Simulation summary

compound & symmetry & case & theory & remark & result & measured \\
\hline
monoclinic CoPdSi2 & P2_1 & - & PET-OMat-S (machine-learned potential) & - & volume per atom 12.6 Å³/atom & - \\
monoclinic InVS2Se2 & Cm & - & DFT-LDA & - & density of electronic states g(E) within roughly 0.2 eV on either side of the Fermi level 0.322 states/eV per atom; DOS spin polarization near EF 57.52 %; largest single-site spin moment (m_max) 2.022 μ_B & - \\
Mn2P & P-62m & - & GGA-PBE & - & density of electronic states g(E) within roughly 0.2 eV on either side of the Fermi level 0.856 states/eV per atom; DOS spin polarization near EF 39.44 %; largest single-site spin moment (m_max) 2.508 μ_B & ordered moment 0.84 μB (powder, for Mn, neutron diffraction) \\
tetragonal ordered Sc0.8Al0.2N & I4/mmm & - & PET-OMAD-S (machine-learned potential) & - & volume per atom 10.7 Å³/atom & - \\
rhombohedral MgSiO3 (magnesium metasilicate) & R32 & - & GW (G₀W₀@PBEsol) & - & theoretical minimum direct energy gap 7.728 eV & MgSiO3 (enstatite, Pbca): band gap 8.8 eV (300 K, normal-incidence specular reflectance) \\
WSnSe4 & - & 2D slab & r2SCAN meta-GGA & doubtful: it includes the strain energy of another functional's geometry & ΔHf -0.30 eV/atom & - \\
Föppl-structure lithium peroxide & - & +1% [11-20] uniaxial strain & GGA-PBEsol & - & CBM effective mass 0.90 m_0 & - \\
tetragonal RuIr2Co2 & I4/mmm & - & GGA-PBEsol & - & ΔHf 0.03 eV/atom & - \\
rhombohedral MgPbSe2 & R3m & - & DFT-LDA & - & ΔHf -0.70 eV/atom & - \\
B6O & R-3m & +1.6% uniaxial strain along [1-100], other dimensions held & GGA-PBEsol & - & CBM effective mass 0.33 m_0 & - \\
rhombohedral In2Bi2Te3 & R-3m & - & LDA (VWN) & - & density of electronic states g(E) within roughly 0.2 eV on either side of the Fermi level 0.400 states/eV per atom & - \\
rhombohedral AlSb (aluminum antimonide) & R-3m & - & revTPSS & - & density of electronic states g(E) within roughly 0.2 eV on either side of the Fermi level 0.508 states/eV per atom; Fermi-surface average of vF 13.91 10⁵ m/s & - \\
trigonal In2Ga2SSe3 & P3m1 & ε_biax = +1% in the (0001) plane & SCAN & - & hole eff. mass (directional harmonic avg.) 0.309 m_0 & - \\
monoclinic InGaAlP3 & Cm & - & GFN1-xTB (tight binding) & - & volume per atom 23.1 Å³/atom & - \\
orthorhombic GaAlAsSb & I2_12_12_1 & - & DFT-LDA & - & vL (polycrystal) 4.860 km/s; polycrystalline transverse sound velocity 2.797 km/s; Debye temperature (elastic) 316.1 K & - \\
rhombohedral BiSbSe2Te & R3m & - & PBE+D3(BJ) & - & a-axis length 4.161 angstrom; c 28.82 angstrom; mass density 7.105 g/cm³; average nearest-neighbour interatomic distance 2.939 angstrom; shortest center-to-vertex distance in the Sb coordination polyhedron 2.833 angstrom; first-shell Sb bond distance (max.) 2.980 angstrom & a = 4.16, c = 29.41 Å (powder XRD of crushed crystals) \\
tetragonal BaSrHf2O6 & P4/mmm & ordering with P4/mmm symmetry, 33% of pairs unlike & GGA-PBEsol & - & volume per atom 14.0 Å³/atom & - \\
cubic ordered Sn0.5Ge0.5 & F-43m & at 3 GPa & GGA-PBE & - & volume per atom 28.3 Å³/atom & - \\
CaLaAl8 & Cmmm & - & PET-OMat-S (machine-learned potential) & - & lowest optical phonon frequency at Γ (imaginary shown as negative) 79.29 cm⁻¹ & - \\
NaMgF3 & Pnma & +1.5% biaxial strain in the (001) plane & PBEsol0 & - & theoretical band-gap energy 9.88 eV & - \\
GeZnTe2 & R-3m & - & GGA-PBE & - & volume per atom 25.4 Å³/atom & - \\
chalcopyrite zinc silicon arsenide & - & - & GGA-PBEsol & - & mass density 4.724 g/cm³; average nearest-neighbour interatomic distance 2.387 angstrom; a-axis length 5.594 angstrom; c 10.93 angstrom; average Zn-site bond length (4 nearest neighbors) 2.438 angstrom & density 4.7 g/cm³ (chalcopyrite), a = 5.612, c = 10.887 Å (chalcopyrite, single crystal, 300 K, X-ray Bond method) \\
monoclinic Nb2O5 (niobium(V) oxide) & P2_1/m & - & r2SCAN meta-GGA & doubtful: it includes the strain energy of another functional's geometry & total energy with respect to the C2/c structure 53.88 meV/atom & - \\
ScB2N3 & Cmcm & - & DFT-LDA & - & theoretical band-gap energy 1.66 eV & - \\
tetragonal BTO & P4mm & - & GW (G₀W₀@PBEsol) & - & theoretical band-gap energy 3.41 eV & band gap 3.3 eV (perovskite, approximate) \\
Ti2HfCN2 & P3m1 & - & SevenNet-l3i5 (machine-learned potential) & - & ΔHf -1.49 eV/atom & - \\
rhombohedral Mn2Sb3V3O14 & R-3m & - & PBE+U & - & largest single-site spin moment (m_max) 4.600 μ_B & - \\
rhombohedral RbLuS2 & R-3m & at the lattice parameters of CsLuS2 & GGA-PBE & without LO-TO splitting & ω_max(Γ) 258 cm⁻¹ & - \\
hexagonal Sn (tin) & P6_3/mmc & - & r2SCAN+D3(BJ) & - & density of electronic states g(E) within roughly 0.2 eV on either side of the Fermi level 0.025 states/eV per atom & - \\
rhombohedral ZrSn2N4 & R3m & - & HSE06@PBE & - & theoretical band-gap energy 1.99 eV & - \\
monoclinic YLuSi2O7 & C2/m & ε_biax = -1.5% in the (100) plane & r2SCAN meta-GGA & - & theoretical minimum direct energy gap 5.488 eV & - \\
orthorhombic In4GaSb3As2 & Imm2 & - & GGA-PBEsol & - & ΔHf -0.12 eV/atom & - \\